First-principles data

- C12H40As2Mn3N8S8 [P-1]: r2SCAN+rVV10 mean atomic volume 10 Å³/atom
- C11H10O2 [P21]: r2SCAN+rVV10 mean atomic volume 9 Å³/atom [lab value: volume = 9.47 Å³/atom (290 K, diffraction)]
- LiTlNpSe3 [Cmcm]: r2SCAN+rVV10 mean atomic volume 26 Å³/atom
- ScHf2Ni3 [P4/mmm]: r2SCAN mean atomic volume 16 Å³/atom
- La2FeAl4Ge2 [I4/mmm]: r2SCAN mean atomic volume 20 Å³/atom
- K2NpSnO6 [Fm-3m]: r2SCAN+U mean atomic volume 14 Å³/atom
- NaMg2InF8 [Cmmm]: r2SCAN mean atomic volume 12 Å³/atom
- RhPd5 [Cmmm]: r2SCAN mean atomic volume 15 Å³/atom